First-principles data

- O3S3Sc4 (P2/m): SevenNet-0 (machine-learned potential) V/N 15.8 Å3/atom
- lead titanium tin oxide (Pb2TiSnO6) (Fm-3m), +2% uniaxial deformation along [110]: DFT-PBE V/N 13.4 Å3/atom
- ordered Ga0.875Al0.125As (P-4m2): DFT-PBEsol V/N 22.7 Å3/atom
- terbium manganese carbide (Tb4Mn3C6) (R-3m): DFT-PBE V/N 13.8 Å3/atom
- silver vanadium antimonide (AgV2Sb3) (P-4m2): DFT-r2SCAN V/N 19.9 Å3/atom
- intermetallic Al4Mn (R-3m), pressure: 4.5 GPa: MACE-MPA-0 (machine-learned potential) V/N 14.6 Å3/atom
- intermetallic Na8InHg3Pb4 (P-6m2): DFT-PBE V/N 30.5 Å3/atom
- rock-salt yttrium monoarsenide, pressure: 3 GPa: DFT-PBEsol V/N 23.0 Å3/atom; vs lab value: YAs (Fm-3m) at ambient pressure: volume = 24.21 Å³/atom (diffraction)
- rock-salt TaC (Fm-3m): DFT-PBEsol V/N 11.0 Å3/atom; vs lab value: volume = 11.04 Å³/atom (diffraction)
- potassium manganese oxide (K2Mn4O9) (P42/m): PBE+U V/N 15.9 Å3/atom
- NiAs-type manganese monoantimonide (P63/mmc): SevenNet-0 (machine-learned potential) V/N 20.3 Å3/atom; vs lab value: volume = 21.57 Å³/atom (diffraction)
- FeCoNi2B4 (Pm), -1.2% uniaxial strain along [100]: SevenNet-l3i5 (machine-learned potential) V/N 8.0 Å3/atom
- hafnium arsenide (Hf3As4) (I-43d): DFT-PBEsol V/N 18.6 Å3/atom
- Sr3Ru2O7 (SRO327) (I4/mmm), -4.5% uniaxial deformation along [110]: SevenNet-0 (machine-learned potential) V/N 13.3 Å3/atom; vs lab value: unstrained Sr3Ru2O7 (I4/mmm): volume = 12.96 Å³/atom (diffraction)
- wurtzite zinc(II) oxide: PET-OMAD-S (machine-learned potential) V/N 11.8 Å3/atom; vs lab value: volume = 11.90 Å³/atom (298 K, diffraction)
- CoOPdSe (R3m), -0.75% uniaxial deformation along [0001]: CHGNet 0.3.0 (machine-learned potential) V/N 14.8 Å3/atom